Computed values

Ti₃Nb₂C₂N₃ in #44 by DFT (PBE) → density of states within about 0.4 eV of the Fermi level 0.405 states/eV per atom
BaSi in Cmcm by DFT (PBEsol) (remark: doubtful) → mean Fermi velocity 2.881 10⁵ m/s
Ni3Ga in Pm-3m, (111) surface, 6.2 Å film by DFT (PBE) → mean distance to the nearest neighbour 2.490 Å, distance between the film's outermost nuclei 4.303 Å, shortest distance between two atoms 2.479 Å
Pd2AgSn2 in P3m1 by DFT (PBEsol) → bulk modulus 118 GPa
GeSi2N4 in Pm by SevenNet-l3i5+D3(BJ) (machine-learned potential) → volume 11.1 Å³ per atom
PtSi, (010) thin film, roughly 7 angstroms thick by DFT (PBE) → lattice constant a 5.656 Å, lattice constant b 5.993 Å, mean distance to the nearest neighbour 2.396 Å, height between the outermost atoms 5.423 Å
SnGeSi₁₈ in #8 by BLYP (remark: doubtful: it includes the strain energy of another functional's geometry) → energy of mixing from GeSi9 and SnSi9 in the Cm structure 1.008 meV/atom
(100) PbSn₄Se₅ surface in #139, film thickness 4.3 Å by DFT (PBE) → ionization energy 4.76 eV
ZrSnS₄ in #12 by DFT (LDA) (remark: doubtful: it includes the strain energy of another functional's geometry) → formation energy -1.02 eV per atom
Ca₂TiGeN₄ in #82 by vdW-DF-C09 → electron effective mass 1.02 electron masses
Ni₂MnAl in #123 by SevenNet-l3i5 (machine-learned potential) (remark: doubtful: the cell and its end members may not have kept one structure) → energy of mixing from NiAl and NiMn in the Pm-3m structure 1.245 meV/atom
Cd4TeSe3 in P-43m by SevenNet-l3i5 (machine-learned potential) → formation energy -0.58 eV per atom
Sn2S3Se in Pmc21, sheet, 1 layer by PBE+D3(BJ) (remark: doubtful) → ionization energy 6.42 eV
beta-GaSe in P63/mmc by DFT (r2SCAN) (remark: doubtful: it includes the strain energy of another functional's geometry) → formation energy -0.69 eV per atom; vs expt.: GaSe (phase not stated): formation enthalpy = -38 kcal/mol, or -0.824 eV/atom (298 K)
SnSi3CGe3 in Cm by DFT (PBEsol) (remark: without LO-TO splitting) → highest zone-center phonon 704 cm⁻¹
Hf₃Nb₅C₇N in #38 by DFT (PBE) (remark: doubtful: the cell and its end members may not have kept one structure) → energy of mixing from Hf3Nb5N8 and Hf3Nb5C8 in the Amm2 structure -30.23 meV/atom
BN in #187, isolated sheet, 1 ML by HSE03 → theoretical smallest direct gap 5.805 eV; vs expt.: BN (hexagonal (h-BN), P63/mmc): smallest direct gap = 6.4 eV (film, 300 K, photocurrent spectroscopy)
monoclinic InSe in C2/m by PBE+D3(BJ) → volume 25.9 Å³ per atom
Al₂InGaTeSe₃ in #8, isolated sheet, 4 monolayers by HSE06@PBE (remark: doubtful) → electron affinity 4.31 eV
ZrSn₂GeSi₂N₈ in #6 by DFT (LDA) (remark: doubtful) → hole mass (harmonic mean over directions) 1.487 m_e
Nb₂SC in #44 by DFT (PBE) → lowest optical phonon at the zone centre (negative if imaginary) 164.3 cm⁻¹
GdRuPdSi2 in I-4m2, (100) surface, 6.1 Å film by DFT (r2SCAN) → largest spin moment on one atom 7.162 μB
CdHg3Te4 in Pmm2, neutral Te interstitial, 32-atom cell by DFT (PBEsol) → largest shift of a host atom 1.330 Å
CdHg₂S₃ in #156 by DFT (PBE) → theoretical band gap 0.00 eV